First-principles data

hybrid DFT (HSE06) run on LiIn2S3I [Cm], on the lattice of LiIn2Se3I finished: conduction-band effective mass = 0.31 m₀
hybrid DFT (HSE06) run on SrIr₂Si₂ [I4/mmm, No. 139], -1.5% uniaxial strain along [100] finished: near-Fermi-level density of states (DOS, window half-width ≈ 0.2 eV) = 0.202 states/eV per atom
rMS-RPBEl run on Sc2W [I4/mmm] finished: cell volume per atom = 21.5 Å³/atom
SevenNet-l3i5 (machine-learned potential) run on RuCu₃Al [I4mm, No. 107] finished: lowest zone-centre optic mode frequency (negative when imaginary) = 118.8 1/cm
DFT-PBEsol run on BaFePtO₆ [P3̄1c, No. 163] finished: magnetic moment = 0.24 Bohr magnetons per atom
r2SCAN+rVV10 run on C12H12Br4CuN2 [P-1], -0.8% biaxial strain in the (100) plane finished: cell volume per atom = 11.9 Å³/atom; vs experiment: unstrained C12H12Br4CuN2 (P-1): volume = 12.62 Å³/atom (120 K, diffraction)
WC run on Li2PbGeS3Se [Cc] (remark: doubtful) finished: mh* (harmonic average over directions) = 0.686 m₀
DFT (r2SCAN) run on LaHfNO₂ [I2₁2₁2₁, No. 24], at 2.5 GPa finished: volumetric mass density = 8.861 g/cm³, ⟨dNN⟩ = 2.160 Å, shortest Hf–X distance (X any atom) = 2.059 Å
DFT-PBEsol run on Pd₄AuIn [C2/m, No. 12], +1.6% biaxial strain in the (001) plane finished: near-Fermi-level density of states (DOS, window half-width ≈ 0.2 eV) = 0.510 states/eV per atom, energy difference ΔE with respect to the unstrained lattice = 4.477 meV/atom, mean in-plane stress σ∥ (positive = tensile) = 2.887 GPa
r2SCAN+D3(BJ) run on AsS₂ [P6₃/mmc, No. 194] (remark: doubtful: it relaxed to a cell whose proportions differ from the given one's by over 8%) finished: calculated electronic band gap = 0.00 eV
PET-MAD-S 1.6 (machine-learned potential) run on Zr₃TiC₂Ga₂ [P3m1, No. 156] finished: incompressibility = 130 GPa
DFT-PBEsol run on Pt3Zn4 [R-3m] finished: lowest zone-centre optic mode frequency (negative when imaginary) = 58.24 1/cm